Simulation summary

1. BaSrHf3O8 (barium strontium hafnium oxide) (space group #8): HSE06 theoretical smallest direct gap 5.949 eV
2. Na2Ga2SSe3 (space group #5): PBEsol static dielectric constant 9.4
3. rhombohedral Bi (space group R-3m), +0.8% biaxial strain in the (11-20) plane: PBEsol (remark: without LO-TO splitting) highest zone-center phonon frequency 98 cm-1; vs experiment: unstrained Bi (rhombohedral (A7), R-3m): highest zone-centre phonon 98 cm⁻¹ (Raman)
4. PtNi2Si4 (platinum nickel silicide) (space group #166), at p = 3 GPa: MACE-MPA-0 (machine-learned potential) volume 13.7 Å³/atom